HfPbF8 (I-4m2); DFT-r2SCAN (remark: the crystal is unstable); F2 release energy: 1.63 eV per molecule
Y6B (R-3m); DFT-r2SCAN; mean atomic volume: 29 Å³ per atom
VCaC (Pnma); DFT-r2SCAN; magnetic moment per atom: 0.0 μB/atom
MnCuO2 (C2/c); r²SCAN+U; mean atomic volume: 12 Å³ per atom; vs experimental value: MnCuO2 (C2/m): volume = 11.38 Å³/atom (diffraction)
Fe11O16 (Imma), couplings: orders-hse06, transition: Néel, kelvin: 300; HSE06 fit to orders, Monte Carlo (remark: classical, and 1020 K with the quantum factor); Néel temperature from HSE06 energy mapping: 732 K
WAlBaNaO6 (P4_2/mmc); DFT-r2SCAN; mass density: 6.67 g/cm3; energy above the lowest-energy combination of other phases: 90 meV/atom; cohesive energy per atom: 5.93 eV per atom
BaIn2 (Imma); DFT-r2SCAN; elastic shear modulus: 25 GPa; elastic modulus: 60 GPa
MoAl3O6 (R-3); r²SCAN+U; largest atom-resolved magnetic moment: 1.70 Bohr magnetons; saturation magnetization: 0.00 T; energetic preference for ferromagnetism over the lowest-lying alternative ordering: -11 meV per magnetic atom
BiAl2Sb (P-4m2); r²SCAN+rVV10; E_form: -0.1 eV per atom
Os2NiO6 (P4_2/mnm); r²SCAN+U, by a search for non-collinear orders; net magnetic moment (non-collinear calculation): 1.35 μB per formula unit
Cd3Cu7Ni5Sc3 (P6_3mc); r²SCAN+rVV10; mean atomic volume: 14 Å³ per atom
NiGa2ZrN4 (Cm); DFT-r2SCAN; mass density: 6.17 g/cm3; energy above the lowest-energy combination of other phases: 127 meV/atom; cohesive energy per atom: 5.12 eV per atom
MoW2O7 (P1); r²SCAN+U+rVV10; mean atomic volume: 12 Å³ per atom
MoSc3N4 (C2); DFT-r2SCAN; mean atomic volume: 11 Å³ per atom
ZnIr2S5 (P21/m); r²SCAN+rVV10; mass density: 6.99 g/cm3; cohesive energy per atom: 4.63 eV per atom
IrYLaO5 (C2/m); DFT-r2SCAN; mass density: 7.19 g/cm3; energy above the lowest-energy combination of other phases: 57 meV/atom; cohesive energy per atom: 6.37 eV per atom; N(E_F): 0.07 per eV per atom